First-principles data

| crystal | symmetry | system | theory | calculated DD-RSH-CAM band gap [eV] | experiment |
|---|---|---|---|---|---|
| Cs3K3Ba4Ta2O12 | C2/m | - | DD-RSH-CAM | 5.43 | - |
| K2S | Amm2 | - | DD-RSH-CAM | 4.53 | - |
| KAl4O2N3 | P-4m2 | - | DD-RSH-CAM | 6.58 | - |
| Ba2AsF | P21/c | - | DD-RSH-CAM | 2.30 | - |
| Rb2LiAlAs2 | Ibam | - | DD-RSH-CAM | 2.93 | - |
| Cs2SnF4 | Pnma | - | DD-RSH-CAM | 4.73 | - |
| BaHf(BO3)2 | R-3 | - | DD-RSH-CAM | 8.72 | - |
| RbLiO | Cmce | - | DD-RSH-CAM | 5.53 | - |
| Ba2MgB6O12 | R-3 | - | DD-RSH-CAM | 9.47 | optical gap = 6.97 eV (single crystal, UV transmission cut-off) |
| Mg4CdS5 | I4/m | atoms: as cut | DD-RSH-CAM | 3.65 | - |
| tolovkite (IrSbS) | P213 | against: water | DD-RSH-CAM | 2.01 | - |
| Mg8SbP3N12 | Cm | atoms: as cut | DD-RSH-CAM | 4.83 | - |